DFT results

1. AgAlS2 in R3m: PBEsol (remark: without LO-TO splitting) highest optical phonon frequency at Γ 446 1/cm
2. SrTiO3 in Amm2, +1.6% uniaxial strain along [100]: r2SCAN (remark: without LO-TO splitting) highest optical phonon frequency at Γ 541 1/cm [observed: unstrained SrTiO3 (cubic perovskite, Pm-3m): highest zone-centre phonon 546.1 cm⁻¹ (single crystal, 300 K, FTIR reflectivity)]
3. NbAs in P63/mmc: PBE (remark: without LO-TO splitting) highest optical phonon frequency at Γ 248 1/cm [observed: NbAs (non-centrosymmetric body-centred tetragonal (NbAs type), I41md): highest zone-centre phonon 268.2 cm⁻¹ (single crystal, 300 K, polarized micro-Raman)]
4. B2 CoTi: PBE (remark: without LO-TO splitting) highest optical phonon frequency at Γ 229 1/cm